formula & space group & system & expt. & functional & remark & result \\
\hline
KRb₃Cl₄F₄ & Amm2, orthorhombic & - & - & HSE03 & - & VRH shear modulus G 7.07 GPa; polycrystalline Young's modulus (Hill) 18.87 GPa; frequency of the highest optical mode at Γ in the computed cell 478.8 cm-1; ΔH_mix relative to RbClF (I4/mmm) and KClF (I4/mmm) 3.479 meV/atom; polycrystalline Poisson's ratio ν (Hill average) 0.334; polycrystalline longitudinal sound velocity 3.167 km s⁻¹ \\
MgCoB & P4/nmm, tetragonal & - & - & SCAN & doubtful: it includes the strain energy of another functional's geometry & ΔEf -0.2 eV atom⁻¹ \\
orthorhombic tridymite (SiO₂) & C222₁, orthorhombic & at 3 GPa & SiO2 (phase not stated) at ambient pressure: band gap 9.0 eV (indirect) & r2SCAN-L & - & calculated energy gap 6.1 eV \\
TaV₂C₂ & R3̄m, rhombohedral & - & - & DFT-PBEsol & - & ΔEf -0.6 eV atom⁻¹ \\
BaCdAu2Ga & I-4m2 & - & - & MS-PBEl & - & DOS within ~0.2 eV of EF 0.510 states/eV per atom \\
YSeO3F & P21/m & -0.75% uniaxial strain along [100] & - & DFT-r2SCAN & - & V/N 17 Å^3/atom \\
Rh₂PdAuNi₄Ge₄ & I4mm, tetragonal & - & - & r2SCAN+SOC & - & DOS within ~0.4 eV of EF 0.303 states/eV per atom \\
Heusler ScPd₂Sn & - & - & - & DFT (LDA) & - & DOS within ~0.2 eV of EF 0.484 states/eV per atom; average vF 4.855 10⁵ m/s \\
ordered ZnS₀.₂Se₀.₈ & I4̄m2, tetragonal & - & - & Stillinger-Weber (force field) & without LO-TO splitting & top zone-centre optical mode 434 cm-1 \\
MgHgS2 & Pmc21 & - & - & DFT-PBEsol & - & compression modulus 58 GPa \\
BaSrPt₂Ga₂ & P3̄m1, trigonal & - & - & r2SCAN+SOC & - & ΔEf -0.8 eV atom⁻¹ \\
wurtzite CdS & P63mc & +2.25% shear strain between [0001] and [1-100] & unstrained CdS (P63mc): band gap 2.4 eV (295 K) & DSH & - & calculated energy gap 2.6 eV \\
Rb₂CuAgZn₂Se₄ & C2/m, monoclinic & - & - & PET-MAD-S 1.6 (machine-learned potential) & - & compression modulus 22 GPa \\
PtCu₅ & P6̄2m, hexagonal & - & - & PET-OMat-S (machine-learned potential) & without LO-TO splitting & top zone-centre optical mode 230 cm-1 \\
MoSi2-type Ti₂Pd & - & -4.5% biaxial strain in the (100) plane & - & PET-OMat-S (machine-learned potential) & - & lowest optical phonon frequency at Γ (imaginary shown as negative) 156.7 cm-1 \\
K₃Na₃O₂S & Cm, monoclinic & - & - & DFT (LDA) & doubtful & hole effective mass (harmonic mean over directions) 6.548 m_e \\
hexagonal diamond Sn & P6₃/mmc, hexagonal & - & Sn (I41/amd): volume 27.06 Å³/atom (298 K, diffraction) & GFN1-xTB (tight binding) & - & V/N 35 Å^3/atom \\
InGa₅Sb₆ & R3, rhombohedral & - & - & DFT-HSE06 & - & calculated energy gap 0.5 eV \\
HgZn4Se4Te & Imm2 & - & - & Stillinger-Weber (force field) & - & lowest optical phonon frequency at Γ (imaginary shown as negative) 43.66 cm-1 \\
TiMoS3Te & P3m1 & - & - & r2SCAN+rVV10 & - & lowest optical phonon frequency at Γ (imaginary shown as negative) 30.80 cm-1 \\
Si9C & R3m & - & - & vdW-DF3-opt1 & - & V/N 18 Å^3/atom \\
CsNaGe₂F₆ & Pm, monoclinic & - & - & DFT-HSE06 & - & V/N 25 Å^3/atom \\
PNO & Cc, monoclinic & +3% biaxial strain in the (001) plane & - & HSE06+BSE & - & binding energy E_bind of the lowest momentum-direct exciton 1.503 eV; energy of the first bright exciton 5.854 eV; RI at 589 nm (incl. excitons) 1.841 \\
Ra₃SrO₄ & Cmmm, orthorhombic & - & - & DFT-HSE06 & - & V/N 22 Å^3/atom \\
Sc₆Lu₂InS₃ & C2/m, monoclinic & - & - & DFT-HSE06 & - & calculated energy gap 0.0 eV \\
2H-CdI₂ & P3̄m1, trigonal & - & band gap 3.48 eV (an indirect gap, at 77 K, by optical absorption, on a single crystal) & HSEsol & - & calculated energy gap 3.2 eV \\
ilmenite TiNiO3 & R-3 & - & ordered moment 2.25 μB (powder, for Ni, neutron diffraction) & r2SCAN+rVV10 & not the ground state & maximum site-projected spin moment 1.653 μB \\
As₃Se₂ & R3̄m, rhombohedral & - & - & DFT-r2SCAN & doubtful: it relaxed to a cell whose proportions differ from the given one's by over 8% & V/N 24 Å^3/atom \\
Ag2ZnSiO4 & Pc & +0.5% uniaxial strain along [001] & unstrained Ag2ZnSiO4 (Pc): volume 12.98 Å³/atom (diffraction) & PET-MAD-S 1.6 (machine-learned potential) & - & V/N 13 Å^3/atom \\
ordered SnS₀.₂Te₀.₈ & R3̄m, rhombohedral & on the lattice of Pb5STe4 & - & DFT-HSE06 & - & calculated energy gap 0.3 eV \\
SnZrF₆ & R3̄, rhombohedral & - & - & DFT-PBEsol & without LO-TO splitting & top zone-centre optical mode 599 cm-1 \\
HfZrCo₂Cd & C2, monoclinic & - & - & DFT-PBEsol & - & V/N 16 Å^3/atom \\